Within DFT-LDA, layered LiCoO2 in R-3m (+4.5% uniaxial strain along [0001]) is found to have a V/N of 8 Å3/atom. Experimentally, unstrained LiCoO2 (R-3m) has a volume of 8.04 Å³/atom (298 K, diffraction).
trigonal Ti3Nb3Al2C4 in No. 156 (-1% [11-20] uniaxial strain) was studied in GGA-PBE, where its density of states within about 0.4 eV of the Fermi energy equals 0.318 states/eV per atom.